strontium disilicide (space group R$\bar{3}$m, rhombohedral) by MACE-MPA-0 (machine-learned potential) (remark: without LO-TO splitting) -> highest zone-center phonon 380 cm⁻¹
ordered Ge$_{0.5}$Sn$_{0.5}$O (space group P4mm, tetragonal) by optB88-vdW -> volume 17.4 Å³ per atom
AgIn2 (space group R-3m) by DFT-PBE -> resistivity times mean free path, ρλ (in the basal plane) 7.873 10⁻¹⁶ Ω m², resistivity times mean free path, ρλ (along c) 9.918 10⁻¹⁶ Ω m²
ordered SnS$_{0.5}$Se$_{1.5}$ (space group P3m1, trigonal) by PET-OMAD-S (machine-learned potential) (remark: doubtful: it includes the strain energy of another functional's geometry) -> formation energy -0.36 eV per atom
α2-Ti$_3$Ga, -0.75% uniaxial strain along [11-20] by AM05 -> energy relative to the unstrained cell 0.278 meV/atom, uniaxial stress, positive in tension -0.892 GPa
VMoS$_2$Se$_2$ (space group P3m1, trigonal), on the lattice of NbMoS2Se2 by DFT-PBE -> magnetic moment 0.13 μB per atom
Zn2Hg2S3Se (space group Pmm2), +0.8% uniaxial strain along [100] by DFT-PBE -> volume 24.3 Å³ per atom
ordered Cd$_{0.5}$Zn$_{0.5}$S$_{0.5}$Se$_{0.5}$ (space group P3m1, trigonal) by HSE06@PBE -> calculated smallest direct gap 2.206 eV; vs measured: Cd0.5Zn0.5S0.5Se0.5 (wurtzite, P63mc): band gap 2.45 eV (film, 300 K, optical transmission)